Calculated properties

r²SCAN+rVV10 predicts that the trigonal ordered PbSb0.25P0.75(0001) surface in P-3, trigonal has an IP of 4.28 eV. r²SCAN+rVV10 gives the tetragonal Ba2Bi6O8Se3(001) surface in P-4m2, tetragonal an IP of 4.52 eV. Experimentally, AlSb (phase not stated) has an ionisation energy of 5.22 eV (photothreshold). DFT-r2SCAN gives the wurtzite AlSb(10-10) surface an IP of 5.04 eV. r²SCAN+U predicts that the cubic GeO4V2(111) surface in Fd-3m, cubic has an IP of 4.05 eV. r²SCAN+rVV10 predicts that the orthorhombic AsZn(111) surface in Pbca, orthorhombic has an IP of 4.59 eV. DFT-r2SCAN predicts that the rhombohedral K4Sb10Sn6Zn7(11-20) surface in R3m, rhombohedral has an IP of 4.04 eV. DFT-r2SCAN gives the (101) surface of Tl3ReO6 in P-1 an IP of 5.29 eV. Measurements on HgS (phase not stated) find an ionisation energy of 5.9 eV (photoelectric threshold). DFT-r2SCAN predicts that the monoclinic HgS(110) surface in C2/c, monoclinic has an IP of 6.02 eV. DFT-r2SCAN gives the monoclinic NbO4Tb(010) surface in P2/c, monoclinic (remark: 4f levels left out) an IP of 7.83 eV. In the lab, O2Ti (P42/mnm) shows an ionisation energy of 7.36 eV (single crystal, (001) face, photoelectron spectroscopy). DFT-r2SCAN predicts that the orthorhombic O2Ti(001) surface in Pmmn, orthorhombic has an IP of 8.69 eV. r²SCAN+rVV10 predicts that the tetragonal ordered In0.5Al0.5Sb(110) surface in I-42d, tetragonal has an IP of 4.94 eV. DFT-r2SCAN predicts that the orthorhombic Pt2S2Si(110) surface in Pbcn, orthorhombic has an IP of 5.48 eV. DFT-r2SCAN gives the tetragonal BeS3Si(101) surface in P4_2/mnm, tetragonal an IP of 6.64 eV. DFT-r2SCAN predicts that the tetragonal Cs4Se4V(110) surface in P4_2/nmc, tetragonal has an IP of 2.48 eV. DFT-r2SCAN gives the monoclinic CaGa2O4(100) surface in P2_1/c, monoclinic an IP of 6.05 eV. r²SCAN+rVV10 predicts that the orthorhombic AlKO2(011) surface has an IP of 3.22 eV.